Computed values

| crystal | space group | case | theory | remark | result | measured |
|---|---|---|---|---|---|---|
| KTl2TaO4 | Cm, no. 8 | ε_biax = -1.5% in the (001) plane | r2SCAN meta-GGA | - | lattice constant a 10.37 Å; lattice constant b 6.265 Å; lattice constant c 5.989 Å; density 6.916 g/cm³; mean distance to the nearest neighbour 2.098 Å; shortest distance from K to its first shell of neighbours 2.614 Å | - |
| ordered InAs0.8Sb0.2 | R3m, no. 160 | at a pressure of 1 GPa | r2SCAN meta-GGA | - | lattice constant a 4.358 Å; lattice constant c 53.42 Å; density 5.643 g/cm³; mean distance to the nearest neighbour 2.645 Å; shortest distance from As to its first shell of neighbours 2.620 Å; longest distance from As to its first shell of neighbours 2.654 Å | - |
| Ta2O5 | Cmmm, no. 65 | at a pressure of 6 GPa | HSE06 hybrid DFT | - | lattice constant a 3.802 Å; lattice constant b 12.91 Å; lattice constant c 3.825 Å; density 7.817 g/cm³; mean distance to the nearest neighbour 1.916 Å; shortest distance from Ta to its first shell of neighbours 1.882 Å | Ta2O5 (phase not stated) at ambient pressure: density = 8.2 g/cm³ (given as specific gravity) |
| NiBi2 | C2/m, no. 12 | under uniaxial strain of +2.4% in the [001] direction | r2SCAN meta-GGA | - | lattice constant a 12.96 Å; lattice constant b 4.033 Å; lattice constant c 5.695 Å; density 10.81 g/cm³; mean distance to the nearest neighbour 2.673 Å; shortest distance from Bi to its first shell of neighbours 2.702 Å | - |
| Nb2Ni3Co | R-3m | at 10 GPa | DFT (PBEsol) | - | lattice constant a 4.653 Å; lattice constant c 11.51 Å; density 9.713 g/cm³; mean distance to the nearest neighbour 2.463 Å; shortest distance from Co to its first shell of neighbours 2.342 Å; longest distance from Co to its first shell of neighbours 2.342 Å | - |
| SrAuSb | Amm2, no. 38 | - | r2SCAN meta-GGA | - | lattice constant a 4.547 Å; lattice constant b 4.671 Å; lattice constant c 8.100 Å; density 7.844 g/cm³; mean distance to the nearest neighbour 2.974 Å; mean distance from Sr to its 12 nearest neighbours 3.528 Å | - |
| C49 TiSi2 | Cmcm | +3% uniaxial strain along [001] | r2SCAN meta-GGA | - | lattice constant a 3.496 Å; lattice constant b 13.45 Å; lattice constant c 3.672 Å; density 4.004 g/cm³; mean distance to the nearest neighbour 2.515 Å; shortest distance from Si to its first shell of neighbours 2.402 Å | TiSi2 (Cmcm): a = 3.55, b = 13.49, c = 3.55 Å (film, X-ray diffraction, on the paper's own axes); unstrained TiSi2 (C49, Cmcm): density = 3.9 g/cm³ |
| Mn4Fe2GeSi | P-4m2, no. 115 | - | r2SCAN meta-GGA | doubtful | lattice constant a 4.057 Å; lattice constant c 5.758 Å; density 7.574 g/cm³; mean distance to the nearest neighbour 2.479 Å; shortest distance from Fe to its first shell of neighbours 2.472 Å; longest distance from Fe to its first shell of neighbours 2.934 Å | - |
| MgCoGe | P4/nmm | +1.5% biaxial strain in the (001) plane | r2SCAN meta-GGA | - | lattice constant a 3.914 Å; lattice constant c 6.039 Å; density 5.595 g/cm³; mean distance to the nearest neighbour 2.496 Å; shortest distance from Co to its first shell of neighbours 2.378 Å; longest distance from Co to its first shell of neighbours 2.378 Å | unstrained MgCoGe (P4/nmm): a = 3.896, c = 6.193 Å (X-ray diffraction) |
| SiBiSe3 | P-31m, no. 162 | - | r2SCAN+D3(BJ) | - | lattice constant a 6.789 Å; lattice constant c 6.882 Å; density 5.730 g/cm³; mean distance to the nearest neighbour 2.424 Å; mean distance from Si to its 4 nearest neighbours 2.288 Å | - |
| anatase TiO2 | I41/amd | +0.5% uniaxial strain along [110] | r2SCAN meta-GGA | - | lattice constant a 3.792 Å; lattice constant c 9.571 Å; density 3.855 g/cm³; mean distance to the nearest neighbour 1.939 Å; shortest distance from O to its first shell of neighbours 1.939 Å; longest distance from O to its first shell of neighbours 1.987 Å | unstrained TiO2 (anatase, I41/amd): a = 3.784, c = 9.514 Å, density = 3895 kg/m³ (theoretical (X-ray) density) |
| Y2C3N6 | C2/m, no. 12 | - | HSE06 hybrid DFT | - | lattice constant a 14.30 Å; lattice constant b 3.792 Å; lattice constant c 5.202 Å; density 3.528 g/cm³; mean distance to the nearest neighbour 1.420 Å; β of the conventional cell 96.05 ° | - |